optB86b-vdW gives KSnAs (P6₃mc) a heat of formation of -0.44 eV per atom. r2SCAN gives NaMnF3 (R3) a cohesive energy E_c of 4.29 eV per atom. HSE06 predicts that SrCaS₂ (P4/mmm) has a volume per atom of 25.5 Å3/atom. Measurements on HfO2 (monoclinic, P21/c) find a smallest direct gap of 5.61 eV (powder, 300 K, diffuse reflectance). HSE06 gives HfO2 (P42/nmc) a calculated minimum direct energy gap of 6.45 eV. r2SCAN predicts that TiPtSi (Pnma) (ISPIN = 1) has a crystal density of 10.17 g/cc, a cohesive energy E_c of 6.08 eV per atom and a D(E_F) of 0.14 per eV per atom. r2SCAN+U gives Li2NiAlO4 (C2/c) a total magnetic moment per atom of 0.00 Bohr magnetons per atom. r2SCAN gives Y₄MgH₆ (I4/mmm) a crystal density of 3.97 g/cc, an energy above the convex hull of competing phases of 7 meV atom⁻¹, a cohesive energy E_c of 3.59 eV per atom and a D(E_F) of 0.28 per eV per atom. r2SCAN+rVV10 gives Cs₄KInTe₄ (I4̄) a volume per atom of 49.4 Å3/atom.